wurtzite Al0.75Sc0.25N with 16.7% Ga on the cation sublattice, fully relaxed Al28Sc12Ga8N48 supercell, one special quasi-random structure; r2SCAN+rVV10 (remark: this method missed its lab check); ε_∞,⊥ 4.97; electronic contribution-only relative permittivity ε_∞,33, 3 ∥ c 5.18
decomposition of chemisorbed or physisorbed CH3CH(CH3)NCHCHNH to surface-bound CH3CH(CH3)NCHCHN and H on Ni/Si-terminated NiSi(111); rev-vdW-DF2 (remark: not checked against measurements; the surface itself rearranges); reaction energy at infinite separation of the adsorbed species 0.16 eV
C at the coincidence interface of Cu(111) with C-terminated 3C-SiC(-1-1-1), areal solute density 1/0.72 nm⁻², commensurate 13:9 surface cells, θ = 13.9°, ε(SiC) = -1.4%, -1.4%; DFT (PBEsol) (remark: the same calculation in r2SCAN missed its lab check; an idealized interface, with no sites tried inside the SiC; includes a transfer of charge that parted faces wouldn't have); free-surface minus interface segregation energy per solute atom (Rice-Wang, negative = embrittling), with the solute on the SiC fracture surface -1.85 eV
reaction Al(CH2CHCH2)(N(CH3)2)2* → Al(CH2CHCH2)(N(CH3)2)* + N(CH3)2* on Al/Rh-terminated RhAl(110); r2SCAN+rVV10//rev-vdW-DF2 (remark: the same calculation in rev-vdW-DF2 missed its lab check); reaction barrier measured from the adsorbed reactant 0.91 eV; E_TS relative to the gas-phase reactant -2.58 eV
a-HfO2 with a surface OH coverage of 6.7 per nm², MoOF4 adsorbed, A = 1.19 nm² per cell; transition-state theory on HSE06-D3(BJ)//r2SCAN+rVV10 (remark: not checked against measurements; includes a rearrangement of the surface; one patch of a glass that a learned potential made; the adsorbed molecule has a nearly broken bond); Arrhenius E_des for intact molecular desorption at 250 °C 2.21 eV; log10[k_des,mol (s⁻¹)] at 150 °C -8.5; log10[k_des,mol (s⁻¹)] at 250 °C -3.4; log10[k_des,mol (s⁻¹)] at 350 °C 0.0; log10[k_des,mol (s⁻¹)] at 450 °C 2.4
amorphous In-Ga-Zn oxide (In:Ga:Zn = 3:1:2), Ga atom (bonded to 4 O; 3.05 Å from the defect) at interstitial H (charge -1; as H on metal; nearest metals In at 1.7 Å, Ga at 1.9 Å, Zn at 2.9 Å, Ga at 3.0 Å and Ga at 3.2 Å); HSE06 on r2SCAN geometries (remark: such values missed their lab check; a learned potential made the glass; usually not the lowest form at this charge); ⁷¹Ga quadrupolar coupling constant C_Q 13.7 MHz
cubic C (carbon) (space group Fd-3m), under [210] uniaxial tensile stress; r2SCAN meta-GGA; transverse strain ε_⊥ orthogonal to [001] and the load under an applied tensile strain of 15% -0.2 %; transverse strain ε_⊥ orthogonal to [001] and the load under an applied tensile strain of 17.5% -0.2 %
methylated amorphous SiO2 (a model of SiOCH), with 2.8 Si-CH3 and 1.4 OH per nm², benzaldehyde adsorbed, 1.45 nm² cell; r2SCAN+rVV10 (remark: a lower, reacted state exists; one patch of a glass that a learned potential made; the slab may have a lower form); difference in cell dipole moment, after minus before adsorption (positive if its positive end points outward) 0.23 e Å; ΔE_ZPE of adsorption 0.05 eV; adsorption entropy from harmonic vibrational frequencies at 250 °C and 1 bar -181 J/(mol K)
neutral Ti atom interacting with a neutral Ag atom in vacuum, sign convention: + for a positive Ag end, state: lowest found; scalar-relativistic r2SCAN; dipole moment μ at an interatomic distance of 2 Å -1.80 D; dipole moment μ at an interatomic distance of 2.2 Å -1.90 D; dipole moment μ at an interatomic distance of 2.4 Å -2.05 D
cubic Ge (germanium) (space group Fd-3m), (111) coherent twin boundary, at a hole carrier density n_h of 10×10^20 cm^-3; r2SCAN meta-GGA (remark: not checked against measurements); planar fault energy 33.8 mJ/m²
hexagonal Ti3AlC2 (titanium aluminium carbide 312) (space group P63/mmc); RPBE; cell length a 3.0979 Å; unit-cell parameter c 18.7956 Å [measured: a = 3.079, c = 18.589 Å (polycrystal, Rietveld refinement)]
Pt_Al point defect in the uppermost plane of the Al-terminated (110) facet of γ-TiAl, orientation given in four-atom-cell notation; RPBE on rescaled rev-vdW-DF2 geometries (remark: the same calculation in rev-vdW-DF2 missed its lab check on pure metals); E_sub (Pt replacing Al, solid Pt and Al as references) -1.22 eV; energy of segregation from the corresponding site 5.5 Å deep to this site (negative if favorable) -0.05 eV
Ca5Au4 (space group P21/c), r2SCAN structure, axes c < a < b; LAK + Boltzmann transport with a constant mean free path (remark: not checked against measurements); relative resistivity change in a transverse magnetic field (orbital effect, averaged over three axes, B times mean free path of 100 T nm) 4.7 %; relative resistivity change in a transverse magnetic field (orbital effect, averaged over three axes, B times mean free path of 1000 T nm) 92 %; three-axis-averaged longitudinal orbital magnetoresistance at Bλ = 100 T·nm 2.9 %; three-axis-averaged longitudinal orbital magnetoresistance at Bλ = 1000 T·nm 38 %
clean Ru(0001), C atom (in C10H9Ru; bonded to H, 2 C and Ru, and to Ru of the surface; one of 2 alike) of the adsorbed product of the step RuCp2 → C10H9Ru* + H* (RuCp2 dissociates at a C-H bond of a ring), surface coverage 0.99 nm⁻²; r2SCAN ΔSCF on r2SCAN+rVV10 geometries (remark: its lab check passed, but had no case like this; the product may have lower forms); C 1s binding energy (referenced to the Fermi level, calibrated to one measured line) 284.46 eV
cubic Sc4Ir7Si6 (space group Im-3m), DFT-r2SCAN optimised crystal structure; r2SCAN + spin-orbit coupling + Boltzmann transport with a constant relaxation time (remark: the same calculation in r2SCAN missed its lab check on Hall coefficients for a constant mean free path; the mean Hall coefficient's sign depends on the scattering that is assumed); ordinary Hall coefficient R_0 in the weak-field limit at 295 K (negative for electron-like carriers) -2.34 ×10⁻¹⁰ m³/C
a-InGaZnO4 (low density, 4.75 g/cc), In atom (bonded to 4 O and 1 H; to 5 O without the defect; 1.97 Å from the defect) at an O vacancy holding one H (charge +1; as H on metal; the missing O was bonded to 3 In; nearest metals In at 2.2 Å, In at 2.2 Å, In at 3.0 Å, Zn at 3.2 Å and In at 3.7 Å); HSE06 on r2SCAN geometries (remark: such values missed their lab check, which had only other elements; a learned potential made the glass); ¹¹⁵In nuclear quadrupole coupling constant (C_Q) 242 MHz
polar orthorhombic (Pca21) Hf0.5Zr0.5O2 with Mg on 6.25% of the cation sites and compensating vacancies on 3.12% of the O sites, stress-free, one quasi-random Hf15Zr15Mg2O62 cell; r2SCAN+rVV10; average Bader charge per Mg atom 1.77 e; average Bader charge per Hf atom 2.72 e; average Bader charge per Zr atom 2.69 e; average Bader charge per O atom -1.37 e
aqueous [Sc(HO2)3(H2O)3], dodecahedral, singlet, ligand bound by 3 O and 2 OH, protonated at O and coordinated O ×2; ligand, in any protonation state: peroxide; ωB97M-V/SMD//B3LYP-D4 with 12 explicit outer waters; sum of IAO charges on the outer-shell water molecules 0.13 e
clean W(100), one impact of a neutral 25 eV He atom, incident along the normal, on a line that passes 0.19 Å from W 1.5 Å below the top and 0.21 Å from W 4.7 Å below the top, slab at 0 K, depths below the host's highest atom, negative above it; r2SCAN molecular dynamics (remark: one trajectory, not a mean); kinetic energy of the substrate at t = 66 fs 0.37 eV
CoAl (space group Pm-3m), free-standing 0.8 nm thick (110) film, 4 atomic layers, with 8.9 F atoms/nm² adsorbed in an ordered layer on the top face; r2SCAN on rescaled PBEsol geometries (remark: not checked against measurements); energy of adsorption per fluorine atom from 1/2 F2, negative when bound, neglecting zero-point vibrations -3.90 eV
gas-phase dissociative ionization e⁻ + PHEt → PH⁺ + C2H5 + 2 e⁻; B2GP-PLYP-D3(BJ)//ωB97X-D3(BJ) (remark: not checked against measurements); thermochemical threshold at 0 K 12.75 eV
the reaction CHNC* → CH* + CN* on Co/Si-terminated CoSi(100); rev-vdW-DF2; N-C bond length in the transition state (breaking bond) 2.19 Å; magnitude of the imaginary vibrational wavenumber at the saddle point, slab kept rigid 275 cm-1; net charge on the adsorbate at the saddle point (Bader partitioning) -1.33 e; ΔZPE‡ (forward) -0.07 eV
gaseous Ru(allyl), name: (allyl)ruthenium; CCSD(T)//ωB97X-D3(BJ) (remark: not checked against measurements; lacks the spin-orbit correction); EA (vertical) 0.45 eV
amorphous Al2O3 with no terminating surface groups, reaction SiMe3(NMe2) → SiMe3* + NMe2* (SiMe3(NMe2) = (dimethylamino)trimethylsilane), supercell area 1.11 nm², p_gas = 10 Pa; transition-state theory on ωB97M-V//r2SCAN+rVV10 (remark: r2SCAN+rVV10 missed its lab check on sticking probabilities; one patch of a glass that a learned potential made); Arrhenius activation energy of the reaction from the adsorbed state at 250 °C 0.41 eV; log10 of the forward rate constant from the adsorbed state (s⁻¹) at 250 °C 8.1; log10 of the rate constant of the reverse reaction in s⁻¹ at 250 °C 4.4; log10 of the one-way (forward) rate per site in s⁻¹ at 250 °C, with no reverse reaction 4.3
4H-carborundum, Mg replacing Si, Wyckoff 2a site, 4-fold coordinated by C, mean neighbour distance 1.88 Å; r2SCAN meta-GGA; QTAIM charge of the Mg atom with the defect in the -2 charge state 1.65 e
In-Ga-Zn oxide (amorphous, 2:1:1 metal atomic ratio), In atom (bonded to 5 O; 3.89 Å from the defect) at an O vacancy holding two H (charge +2; as one H on metal and a hydroxyl; the missing O was bonded to 1 In, 1 Ga and 2 Zn; nearest metals In at 1.8 Å, Zn at 2.0 Å, Zn at 2.2 Å, Ga at 2.4 Å and Zn at 3.6 Å); r2SCAN meta-GGA (remark: not checked against measurements; a learned potential made the glass; without the cell's charged background, about 0.2 eV higher per unit of positive charge; with the core hole its sign may differ); In 1s binding energy shift in the initial-state approximation, relative to the In mean in the pristine film 0.30 eV; initial-state ΔBE(In 1s) vs. the same atom without the defect 0.20 eV
gas-phase reaction GaFCl2 → GaFCl + Cl; a collision-limit estimate on CCSD(T)//PBE0-D3(BJ) (remark: not checked against measurements); log10 k_∞ (s⁻¹), upper bound, 200 °C -27.4; log10 k_∞ (s⁻¹), upper bound, 300 °C -19.7; log10 k_∞ (s⁻¹), upper bound, 400 °C -14.2
P63mc phase of ZnO incorporating 1.2×10²¹ Nb atoms per cm³ in place of 2.78% of its Zn atoms, periodic array of neutral dopants, at the undoped r2SCAN lattice, site symmetry m, no spin-orbit coupling; LAK on r2SCAN geometries (remark: not checked against measurements; another form is close in energy, and other methods may prefer it); Nb contribution to the conduction band minimum 1.0 %; difference in conduction band edge energy between spin channels (minority minus majority) 0.029 eV
β-Si3N4(0001) surface with 6.0 NH2/nm² and 6.0 NH/nm², reaction N-H* + SiMe3(OMe) → N-SiMe3* + MeOH (first ligand exchange), A = 1.50 nm² per surface cell; rev-vdW-DF2//r2SCAN+rVV10 (remark: not checked against measurements); E_ads of the unreacted molecule (negative = bound) -0.43 eV; energy of the separated products relative to the separated reactants 0.20 eV; E(adsorbed products) − E(separated reactants), before desorption 0.03 eV; desorption energy of the gas-phase product 0.17 eV
InP (space group F-43m), ordered alloy with S on 1 of 8 P sites, neutral In8P7S cell of symmetry F-43m; DFT (PBEsol); average lattice parameter a referred to the host unit cell 5.912 Å
As substituting for Si at the coincidence interface of B20 CoSi(001) with Ta-terminated WC-type TaN(0001), areal solute density 1/1.54 nm⁻², commensurate 8:21 surface cells, θ = 0°, ε(TaN) = -0.5%, -1.5%; r2SCAN meta-GGA (remark: not checked against measurements; an idealized interface, with no sites tried inside the TaN; the host has moments that may be an artifact; the interface was relaxed in a higher electronic state; the conductor would break within itself first); E_seg^FS, substitutional solute from bulk CoSi to the CoSi fracture surface (negative = bound) -1.72 eV
diamond cubic elemental silicon (space group Fd-3m), Ta in an interstitial position, charge +2, spin 3/2, about Td symmetry, nucleus: Si with 4 Si at 2.35 to 2.36 Å, 9.73 Å from the atom with the most spin, mean of 12 alike; HSE06 hybrid DFT (remark: sensitive to the k-mesh; the isotropic part lacks core polarization); weakest principal silicon-29 hyperfine coupling -0.80 MHz; intermediate-magnitude principal value of the ²⁹Si hyperfine tensor -0.80 MHz; ²⁹Si principal hyperfine coupling constant of largest magnitude -1.10 MHz